Calculated properties

crystal & space group & system & method & remark & result & lab value \\
\hline
CdZn2S2Se & R3m & (11-20) slab, 5.9 Å thick & r2SCAN & - & electron affinity χ 3.60 eV & - \\
KOsOBr4 & C2/m & sheet, 2 layers & vdW-DF-cx & doubtful & average DOS within approximately ±0.2 eV of the Fermi level 1.000 states/eV per atom; maximum spin magnetic moment on a single atom 0.000 μ_B & - \\
Cr3Si-type Mo3Sn & - & - & AM05 & - & average DOS within approximately ±0.4 eV of the Fermi level 0.586 states/eV per atom & - \\
Fe3As & Pm-3m & - & rVV10+SOC & - & magnetization M 1.48 μ_B/atom & - \\
ordered Cs1.5Rb0.5AuSb & Pm & - & vdW-DF-cx & - & computed largest Eg near the Fermi energy 0.995 eV; computed occupied-unoccupied gap 0.995 eV & - \\
ordered CuAlTe0.5Se0.5S & P1 & - & HSE06 & doubtful: it includes the strain energy of another functional's geometry & energy relative to the composition-weighted average of CuAlSeS and CuAlTeS in their P-4 forms 6.275 meV/atom & - \\
tetragonal LaVO4 & I4_1/amd & Cu-for-vanadium substitution, 1-in-6 replacement & HSE06 & - & substitution energy 12.77 eV & - \\
calcium cobalt oxide Ca3Co2O6 & R-3c & Mn-for-Co substitution (site 1 of 2), 1-in-8 replacement & r2SCAN & - & M_tot per cell 14 μ_B; maximum spin magnetic moment on a single atom 2.819 μ_B & - \\
titanium gallium nitride Ti3GaN2 & P6_3/mmc & neutral Ga monovacancy, 48-atom simulation cell & r2SCAN & - & average DOS within approximately ±0.4 eV of the Fermi level 0.532 states/eV per atom & - \\
intermetallic Y3Pd8Cu & Cm & neutral C interstitial, supercell size: 36 atoms, reference: pure elements & PBEsol & - & formation energy E_f 1.16 eV & - \\
HfMoSn2Se8 & C2/m & - & r2SCAN+rVV10 & - & atomic volume 25.1 Å³ per atom & - \\
zinc lead tin telluride Zn2PbSnTe4 & P2/m & - & PBEsol & - & atomic volume 27.0 Å³ per atom & - \\
magnesium beryllium selenide MgBeSe2 & I-42d & - & HSE06 & - & computed largest Eg near the Fermi energy 3.679 eV; computed occupied-unoccupied gap 3.679 eV & - \\
titanium niobium germanide Ti4NbGe3 & I4/mcm & (100) slab, 10.0 Å thick & r2SCAN & - & average DOS within approximately ±0.2 eV of the Fermi level 0.921 states/eV per atom & - \\
intermetallic SrRhGa3 & I4mm & (100) slab, 13.0 Å thick & WC & doubtful: it includes the strain energy of another functional's geometry & E_surf 1.03 J/m² & - \\
bismuth selenide Bi2Se3 & Cm & - & r2SCAN+D3(BJ) & - & bulk modulus B0 33 GPa & Bi2Se3 (rhombohedral tetradymite, R-3m): bulk modulus = 53 GPa (300 K, high-pressure powder XRD) \\